{"formula": "tetragonal ordered Ga₀.₅Al₀.₅Sb₀.₂₅As₀.₇₅", "sg": "P4̄m2, tetragonal", "xc": "DFT-PBEsol", "remark": "without LO-TO splitting", "highest Γ-point phonon frequency [cm-1]": 369}
{"formula": "rhombohedral ordered Mg₀.₅Zn₀.₅O", "sg": "R3̄m, rhombohedral", "xc": "DFT-PBEsol", "remark": "without LO-TO splitting", "highest Γ-point phonon frequency [cm-1]": 535}
{"formula": "cubic Cs₂LiBiBr₆", "sg": "Fm3̄m, cubic", "xc": "DFT-PBEsol", "remark": "without LO-TO splitting", "highest Γ-point phonon frequency [cm-1]": 205}
{"formula": "Al3P2As", "sg": "P3m1", "case": "-2.4% biaxial strain in the (0001) plane, other dimensions held", "xc": "DFT-PBEsol", "remark": "without LO-TO splitting", "highest Γ-point phonon frequency [cm-1]": 456}
{"formula": "hexagonal CaCdGeSe₃", "sg": "P6̄, hexagonal", "xc": "DFT-PBE", "remark": "without LO-TO splitting", "highest Γ-point phonon frequency [cm-1]": 173}
{"formula": "pyrochlore Lu2Hf2O7", "sg": "Fd-3m", "xc": "SevenNet-0 (machine-learned potential)", "remark": "without LO-TO splitting", "highest Γ-point phonon frequency [cm-1]": 802}
{"formula": "ZrPtS4", "sg": "P2/m", "case": "+1.6% biaxial strain in the (100) plane, other dimensions held", "xc": "PBE+D3(BJ)", "remark": "without LO-TO splitting", "highest Γ-point phonon frequency [cm-1]": 332}
{"formula": "tetragonal ordered W₀.₅Mo₀.₅O₃", "sg": "P4mm, tetragonal", "xc": "PET-MAD-S 1.6 (machine-learned potential)", "remark": "without LO-TO splitting", "highest Γ-point phonon frequency [cm-1]": 992}
{"formula": "Mg2ZrTiO6", "sg": "P4/mmm", "case": "at 5 GPa", "xc": "DFT-PBE", "remark": "without LO-TO splitting", "highest Γ-point phonon frequency [cm-1]": 909}
{"formula": "trigonal Au₂ScGaS₄", "sg": "P3̄m1, trigonal", "xc": "DFT-PBE", "remark": "without LO-TO splitting", "highest Γ-point phonon frequency [cm-1]": 410}
{"formula": "B20 RuGe", "xc": "DFT-PBEsol", "remark": "without LO-TO splitting", "highest Γ-point phonon frequency [cm-1]": 297}
{"formula": "hexagonal Rb₄PCl", "sg": "P6̄m2, hexagonal", "xc": "DFT-PBE", "remark": "without LO-TO splitting", "highest Γ-point phonon frequency [cm-1]": 152}
{"formula": "hexagonal germanium dioxide", "sg": "P6₂22, hexagonal", "case": "lattice fixed to that of TiO₂", "xc": "DFT-PBEsol", "remark": "without LO-TO splitting", "highest Γ-point phonon frequency [cm-1]": 822, "experiment": "unstrained GeO2 (rutile, P42/mnm): highest zone-centre phonon = 870 cm⁻¹ (single crystal, B2g, Raman)"}
{"formula": "hexagonal ordered CdS₀.₅Se₀.₅", "sg": "P6₃mc, hexagonal", "xc": "DFT-PBE", "remark": "without LO-TO splitting", "highest Γ-point phonon frequency [cm-1]": 274}
{"formula": "PdIn3", "sg": "Immm", "xc": "MACE-MPA-0 (machine-learned potential)", "remark": "without LO-TO splitting", "highest Γ-point phonon frequency [cm-1]": 171}
{"formula": "tetragonal Fe₃Co₂Ni", "sg": "P4/mmm, tetragonal", "xc": "EAM (force field)", "remark": "without LO-TO splitting", "highest Γ-point phonon frequency [cm-1]": 282}
{"formula": "ScLuAl2O6", "sg": "I-42m", "xc": "DFT-PBE", "remark": "without LO-TO splitting", "highest Γ-point phonon frequency [cm-1]": 831}
{"formula": "trigonal ZrVN₂", "sg": "P3̄m1, trigonal", "case": "(0001) plane strained biaxially by -4.5%, remaining dimensions unchanged", "xc": "SevenNet-l3i5 (machine-learned potential)", "remark": "without LO-TO splitting", "highest Γ-point phonon frequency [cm-1]": 579}
{"formula": "tin monoxide", "case": "isolated sheet", "xc": "PET-OMAD-S (machine-learned potential)", "remark": "without LO-TO splitting", "highest Γ-point phonon frequency [cm-1]": 468}
{"formula": "rutile titanium dioxide", "case": "+2% uniaxial strain parallel to [001]", "xc": "Buckingham (force field)", "remark": "without LO-TO splitting", "highest Γ-point phonon frequency [cm-1]": 868, "experiment": "unstrained TiO2 (rutile, P42/mnm): highest zone-centre phonon = 826 cm⁻¹ (Raman-active B2g mode)"}
{"formula": "CaPt2Cd", "sg": "Fm-3m", "xc": "DFT-r2SCAN", "remark": "without LO-TO splitting", "highest Γ-point phonon frequency [cm-1]": 232}
{"formula": "B2 TiRu", "sg": "Pm3̄m, cubic", "xc": "DFT (LDA)", "remark": "without LO-TO splitting", "highest Γ-point phonon frequency [cm-1]": 233}
{"formula": "CsI", "sg": "Fm-3m", "case": "+3% biaxial strain in the (111) plane", "xc": "DFT-PBEsol", "remark": "without LO-TO splitting", "highest Γ-point phonon frequency [cm-1]": 60, "experiment": "unstrained CsI (Pm-3m): highest zone-centre phonon = 63.7 cm⁻¹ (give or take 1.7)"}
{"formula": "HfSn3S2Se6", "sg": "P3m1", "xc": "SevenNet-l3i5+D3(BJ) (machine-learned potential)", "remark": "without LO-TO splitting", "highest Γ-point phonon frequency [cm-1]": 303}